First-principles data

NaMgF3 in Pnma by vdW-DF-cx => formation enthalpy -3.31 eV atom⁻¹ [lab value: formation enthalpy -1702 kJ/mol (powder, 298 K, precipitation calorimetry)]
CsYTe3O8 in R-3, No. 148 by LDA => formation enthalpy -1.97 eV atom⁻¹
KBO2 in R-3c, No. 167 by PET-OMat (a learned potential that was trained on PBE), at its own relaxed structure and not DFT's => formation enthalpy -2.30 eV atom⁻¹ [lab value: formation enthalpy -994.96 kJ/mol (298 K)]
HgF in I4/mmm by GGA-PBEsol => formation enthalpy -1.18 eV atom⁻¹ [lab value: formation enthalpy -485.3 kJ/mol for Hg2F2 (tetragonal, 298 K)]